FeRuBi<sub>2</sub>O<sub>6</sub> (R3, No. 146), (0001) plane strained biaxially by -1%
functional: MACE-MPA-0 (machine-learned potential)
volume: 12.9 A^3/atom

Ta<sub>3</sub>C<sub>2</sub> (R3m, No. 160)
functional: PET-OMAD-S (machine-learned potential)
G<sub>H</sub>: 85.08 GPa
E<sub>Hill</sub>: 229.1 GPa
c<sub>11</sub>: 415.8 GPa
c<sub>12</sub>: 129.7 GPa
c<sub>13</sub>: 174.5 GPa
c<sub>33</sub>: 450.5 GPa

W<sub>2</sub>S<sub>3</sub>Te (Pmc2<sub>1</sub>, No. 26), -3.6% strain along [100], no Poisson relaxation
functional: PBE+D3(BJ)
static ε<sub>r</sub>: 13.8

NbTiSr<sub>2</sub>O<sub>6</sub> (Fm-3m, No. 225)
functional: DFT (PBEsol)
volume: 12.4 A^3/atom

SnSi<sub>2</sub>CGe<sub>2</sub> (P3m1, No. 156)
functional: PET-MAD-S 1.6+D3(BJ) (machine-learned potential)
formation enthalpy: 0.23 eV/atom

WSSe (Pm, No. 6), (001) plane strained biaxially by -2.4%
functional: PBE+D3(BJ)
calculated direct band gap: 1.012 eV
observed: WSSe (alloy, P63/mmc): optical gap 1.77 eV (1 layer, micro-photoluminescence peak)

Ga<sub>4</sub>CdZnO<sub>8</sub> (F-43m, No. 216)
functional: DFT (PBE)
electron effective mass: 0.20 m_0

hexagonal NiTe, -3% strain along [0001], no Poisson relaxation
functional: DFT (PBEsol)
average DOS within approximately ±0.2 eV of the Fermi level: 0.587 states/eV per atom
energy difference ΔE with respect to the unstrained lattice: 9.571 meV per atom
longitudinal stress in uniaxial tension (+) or compression (−): -5.892 GPa

Ag<sub>6</sub>GeCrS<sub>8</sub> (Pm, No. 6), (010) plane strained biaxially by +2%
functional: hybrid DFT (HSE06)
calculated direct band gap: 0.922 eV

NbTaLu<sub>2</sub>O<sub>8</sub> (P2, No. 3)
functional: WC
hole effective mass (harmonic mean over directions): 1.905 m_0

ScZnAlO4 (R3m), +2% biaxial strain in the (0001) plane
functional: PET-OMAD-S (machine-learned potential)
energy difference ΔE with respect to the unstrained lattice: 7.585 meV per atom
avg. in-plane stress (+ = tension): 5.413 GPa

pyrochlore Ru<sub>2</sub>Cd<sub>2</sub>O<sub>7</sub>
functional: SevenNet-l3i5 (machine-learned potential)
G<sub>H</sub>: 64.10 GPa
E<sub>Hill</sub>: 171.2 GPa
c<sub>11</sub>: 246.2 GPa
c<sub>12</sub>: 136.7 GPa
c<sub>44</sub>: 71.21 GPa
polycrystalline Poisson's ratio ν (Hill average): 0.335

BiSnCuIn (P3m1, No. 156)
functional: WC
remark: doubtful
average Fermi velocity: 8.407 10⁵ m/s

CuCo<sub>4</sub> (Cm, No. 8)
functional: MEAM (force field)
lowest optical phonon frequency at Γ (imaginary shown as negative): 95.84 cm^-1

SnAlCu<sub>2</sub> (P-6m2, No. 187)
functional: DFT (PBEsol)
average Fermi velocity: 10.72 10⁵ m/s

SnSi<sub>4</sub>Ge<sub>5</sub> (R3m, No. 160), (0001) plane strained biaxially by +2%, remaining dimensions unchanged
functional: GFN1-xTB (tight binding)
calculated direct band gap: 0.485 eV

TiWO<sub>4</sub> (Cmmm, No. 65), +3% strain along [001], no Poisson relaxation
functional: DFT (PBEsol)
mean nearest-neighbour (NN) spacing: 1.988 angstrom
minimum first-shell distance around W: 1.965 angstrom
longest center-to-vertex distance in the W coordination polyhedron: 2.029 angstrom

AsSbSTe2 (R3m)
functional: PBE+D3(BJ)
lowest optical phonon frequency at Γ (imaginary shown as negative): 48.06 cm^-1

brizziite (NaSbO<sub>3</sub>)
functional: DFT (r2SCAN)
calculated direct band gap: 3.732 eV
observed: band gap 3.6 eV (ilmenite)

HfZr (P-6m2)
functional: DFT (PBE)
formation enthalpy: 0.00 eV/atom

NiAs (Cmc21)
functional: DFT (PBE)
volume: 14.5 A^3/atom
observed: volume 14.27 Å³/atom (diffraction)

AlB2N3 (P-6m2)
functional: r²SCAN+D4
volume: 11.0 A^3/atom

Ge<sub>2</sub>Ga<sub>2</sub>O<sub>5</sub> (P-3m1, No. 164)
functional: rev-vdW-DF2
calculated E<sub>gap</sub>: 0.71 eV

Ruddlesden-Popper SnSr<sub>2</sub>O<sub>4</sub> (I4/mmm, No. 139), (100) plane strained biaxially by -1%
functional: DFT (PBEsol)
volume: 14.5 A^3/atom

SnZrC<sub>2</sub> (P-4m2, No. 115)
functional: DFT (r2SCAN)
hole effective mass (harmonic mean over directions): 0.542 m_0

ZrNBr, free-standing 2D crystal, isotropic in-plane strain of -1%
functional: DFT (LDA)
remark: without LO-TO splitting
top zone-centre optical mode: 686 cm^-1

WSnSe<sub>4</sub> (P2/m, No. 10)
functional: DFT (PBE)
average DOS within approximately ±0.2 eV of the Fermi level: 0.371 states/eV per atom

Sn<sub>2</sub>HfS<sub>5</sub>Se (P3m1, No. 156)
functional: r²SCAN+D3(BJ)
hole effective mass (harmonic mean over directions): 0.557 m_0

HgCd<sub>2</sub>BeSe<sub>4</sub> (Pm, No. 6)
functional: HSE06@PBE
calculated E<sub>gap</sub>: 1.25 eV

GaAl<sub>7</sub>CaBa (P2, No. 3), (010) plane strained biaxially by +1%
functional: DFT (PBE)
calculated E<sub>gap</sub>: 0.00 eV

ZrGeO<sub>4</sub> (P-4m2, No. 115), pressure: 3 GPa
functional: MACE-MPA-0 (machine-learned potential)
volume: 10.8 A^3/atom
observed: ZrGeO4 (I41/a) at ambient pressure: volume 10.41 Å³/atom (diffraction)

V3Se4 (C2/m), +2% biaxial strain in the (001) plane
functional: DFT (LDA)
calculated E<sub>gap</sub>: 0.00 eV